First-principles data

Hf2GaN in R3m, on the lattice of Hf2AlN by TM -> density of states N(E) averaged over approximately E_F ± 0.2 eV 0.355 states/eV per atom, mean magnitude of the group velocity on the Fermi surface 4.929 10⁵ m/s
LuYTl6 in P4/mmm by LAK -> density of states N(E) averaged over approximately E_F ± 0.2 eV 0.443 states/eV per atom
MnNbS4 in P2/m by r2SCAN+D3(BJ) -> density of states N(E) averaged over approximately E_F ± 0.2 eV 0.353 states/eV per atom, spin polarization ratio near the Fermi energy 38.85 %, largest local spin magnetic moment μ_spin 3.524 μB
BaMn2PAs in I4mm by r²SCAN -> density of states N(E) averaged over approximately E_F ± 0.2 eV 0.603 states/eV per atom, spin polarization ratio near the Fermi energy -21.38 %, largest local spin magnetic moment μ_spin 2.129 μB
Zr3Co2Ga3 in P-62m, +6.75% shear strain between [1-100] and [0001] by optPBE-vdW -> density of states N(E) averaged over approximately E_F ± 0.2 eV 0.587 states/eV per atom
Ti3SbO2 in P-3m1, at 12 GPa by optB88-vdW -> density of states N(E) averaged over approximately E_F ± 0.2 eV 0.792 states/eV per atom
Sr3Fe2O5 in Cmmm by r²SCAN -> density of states N(E) averaged over approximately E_F ± 0.2 eV 0.183 states/eV per atom, spin polarization ratio near the Fermi energy -40.10 %, largest local spin magnetic moment μ_spin 3.464 μB [measured: Sr3Fe2O5 (Immm): ordered moment 2.76 μB (for Fe, 1.4 K, neutron powder diffraction)]
RhN2 in Pnnm, +1.6% uniaxial strain along [010] by r²SCAN -> density of states N(E) averaged over approximately E_F ± 0.2 eV 0.520 states/eV per atom, E_strain 4.065 meV/atom, tension-positive uniaxial stress 9.150 GPa
Ni2Ga2Se5 in P-3m1 by BEEF-vdW -> density of states N(E) averaged over approximately E_F ± 0.2 eV 0.492 states/eV per atom
Cu2ZnSi2 in C2/m, +2% biaxial strain in the (001) plane by HSEsol -> density of states N(E) averaged over approximately E_F ± 0.2 eV 0.245 states/eV per atom, mean biaxial stress (tension positive) 3.503 GPa
shandite-type Ni3In2Se2 by rev-vdW-DF2 -> density of states N(E) averaged over approximately E_F ± 0.2 eV 0.572 states/eV per atom
TaCu2Al in P4/mmm by r²SCAN (remark: doubtful) -> density of states N(E) averaged over approximately E_F ± 0.2 eV 0.440 states/eV per atom
Zr2WC2 in P4/mbm by HSE06 -> density of states N(E) averaged over approximately E_F ± 0.2 eV 0.193 states/eV per atom, Voigt–Reuss–Hill shear modulus 143.2 GPa, Young's modulus E in the Hill approximation 358.2 GPa, C11 454.0 GPa, C12 154.2 GPa, C13 125.4 GPa
BaPdGa6 in P4/mmm, +2% biaxial strain in the (001) plane by TM -> density of states N(E) averaged over approximately E_F ± 0.2 eV 0.383 states/eV per atom
AlSbSe2Te in P3m1 by r2SCAN+rVV10 -> density of states N(E) averaged over approximately E_F ± 0.2 eV 0.031 states/eV per atom
VTiSi4 in F222 by HSE06 -> density of states N(E) averaged over approximately E_F ± 0.2 eV 0.215 states/eV per atom
Ti4Mo3 in C2/m by LDA -> density of states N(E) averaged over approximately E_F ± 0.2 eV 1.330 states/eV per atom
Ca2NbO4 in I4/mmm by BEEF-vdW -> density of states N(E) averaged over approximately E_F ± 0.2 eV 0.427 states/eV per atom
Ru3Ir2NiAl2 in P4/mmm by vdW-DF2 -> density of states N(E) averaged over approximately E_F ± 0.2 eV 0.716 states/eV per atom
In3Sb2As in I4/mmm by LDA -> density of states N(E) averaged over approximately E_F ± 0.2 eV 0.581 states/eV per atom
RbAuF4 in P4/mmm, at 5 GPa by HSE06 -> density of states N(E) averaged over approximately E_F ± 0.2 eV 0.091 states/eV per atom
HfCr2In in P4/mmm by SCAN (remark: not the ground state; doubtful) -> density of states N(E) averaged over approximately E_F ± 0.2 eV 0.524 states/eV per atom, mean magnitude of the group velocity on the Fermi surface 2.906 10⁵ m/s, spin polarization ratio near the Fermi energy -86.79 %
VMoN2 in Pmma by r²SCAN -> density of states N(E) averaged over approximately E_F ± 0.2 eV 0.484 states/eV per atom
PtAgCuAl in Pmmm, +0.75% shear strain between [010] and [100] by PBEsol -> density of states N(E) averaged over approximately E_F ± 0.2 eV 0.383 states/eV per atom, mean magnitude of the group velocity on the Fermi surface 6.837 10⁵ m/s, E_strain 0.249 meV/atom, shearing stress 0.734 GPa